Computed values

PBEsol run on CuBOSe (Cc) finished: lowest optical phonon at the zone centre (negative if imaginary) = 36.59 cm⁻¹
MACE-MPA-0 (machine-learned potential) run on SrCO3 (R3m) (remark: without LO-TO splitting) finished: highest zone-center phonon = 1387 cm⁻¹; vs expt.: SrCO3 (Pnma): highest zone-centre phonon 1546 cm⁻¹ (298 K, Raman spectroscopy)